DFT results

Ti2GeSi3 (No. 5), (1 0 0) face, 6.3 Å thick layer; LDA (remark: doubtful: it includes the strain energy of another functional's geometry); surface energy per unit area 2.06 J m-2
Hf4TaS6Te4 (P-3m1), I substituting for Te (site 2 of 2), 1 in 16; r2SCAN+D3(BJ); lattice constant a 3.700 Å; c-axis length 31.46 Å; mean dopant-site bond length (CN = 3) 2.923 Å; relative variation of the volume per atom -0.015 %
monoclinic Ag3VO4; r²SCAN (remark: doubtful: it includes the strain energy of another functional's geometry); ΔEf -1.23 eV atom⁻¹
fergusonite YNbO4 (No. 15); SevenNet-0 (machine-learned potential); bulk modulus 130 GPa
Fe6Co6PtNi (No. 99), Ru_Co center (site 4 of 6), 16.7% Ru-doped; PBE; DOS within ~0.4 eV of EF 0.948 states/eV per atom; electron spin polarization in an energy window around EF -44.38 %; net magnetic moment of the simulation cell (spin only) 25.81 μ_B; maximum atom-resolved spin moment 2.795 μ_B
inverse Heusler Mn2CoSi (F-43m), (110) surface, 7.9 Å film; PBE (remark: doubtful); ⟨dNN⟩ 2.374 Å; extent of the slab's atomic coordinates along the surface normal 6.301 Å; minimum atomic pair distance r_min 2.329 Å
Zr4CN3 (No. 221); SevenNet-0 (machine-learned potential); average volume per atom 12.5 Å3/atom
reidite (ZrSiO4) (I41/a); PBEsol; theoretical lowest direct bandgap 4.331 eV
PdF4 (No. 109); PBEsol; average volume per atom 12.8 Å3/atom [observed: PdF4 (Fdd2): volume 12.57 Å³/atom (diffraction)]
CoNiSi4 (No. 166), Pt_Co center, 1 out of 4; SCAN (remark: doubtful: it includes the strain energy of another functional's geometry); ΔE_sub -0.08 eV
MnS (No. 166), Br_S center, 1 out of 14; PBE; lattice constant a 3.644 Å; c-axis length 8.900 Å; mean dopant-site bond length (CN = 6) 2.831 Å; relative variation of the volume per atom 1.101 %
3R-MoSSe (No. 160), 2D form, 2 monolayers; PBE+D3(BJ) (remark: doubtful); ionisation energy 4.48 eV
YSc4N5 (No. 166); HSE03; theoretical maximum gap around the Fermi energy 0.641 eV; theoretical electronic gap between occupied and empty levels 0.641 eV
ReTe2 (No. 205), (1 1 0) face, 6.9 Å thick layer; PBE; work function φ 4.43 eV
In8TeSSe6 (No. 8); HSE06@PBE; theoretical maximum gap around the Fermi energy 0.881 eV; theoretical electronic gap between occupied and empty levels 0.881 eV
orthorhombic perovskite SrHfO3 (No. 62), (0 0 1) face, 5.7 Å thick layer; PBEsol; theoretical bandgap energy 3.29 eV [observed: SrHfO3 (Pnma): band gap 6.1 eV (film, spectroscopic ellipsometry)]
In2Ga4P3As3 (No. 8); GFN1-xTB (tight binding); isotropic shear modulus μ (Hill approximation) 31.01 GPa; VRH Young's modulus 80.55 GPa; maximum phonon frequency at Γ (simulation cell) 342.4 1/cm; mixing energy relative to In2PAs and Ga2PAs in the Cm structure -150.9 meV per atom; isotropic Poisson ratio (VRH) 0.299; empirical Vickers hardness estimate 4.683 GPa
W2MoSi6 (Immm), (001) surface, 4.8 Å film; PBE; work function φ 4.99 eV
HfZr3Sn4Te16, 2D form; PBEsol; DOS within ~0.4 eV of EF 0.394 states/eV per atom
MnP-type PdGe; r²SCAN; DOS within ~0.4 eV of EF 0.260 states/eV per atom
LaCoSi (No. 129), neutral H_i center, simulation box of 24 atoms; PBE; DOS within ~0.4 eV of EF 0.678 states/eV per atom; electron spin polarization in an energy window around EF 11.54 %; maximum atom-resolved spin moment 0.324 μ_B
Hf5N5S2 (C2/m); r²SCAN; average distance d_avg from S to the 4 nearest atoms 2.597 Å
PdCoO2 delafossite; PBEsol; average vF 5.529 10⁵ m/s
WMo3TeS4Se3 (No. 6); rev-vdW-DF2; average volume per atom 19.9 Å3/atom